cubic YPb3 (space group Pm-3m) by DFT (PBEsol) => volume per atom 27.7 Å^3/atom [expt.: volume = 28.05 Å³/atom (diffraction)]
tetragonal CaLa5S8 (space group I-4), neutral Ca(La) (site 1 of 2), relative to the pure elements, supercell of 28 atoms by hybrid DFT (HSE06) (remark: doubtful: it includes the strain energy of another functional's geometry) => ΔEf -0.08 eV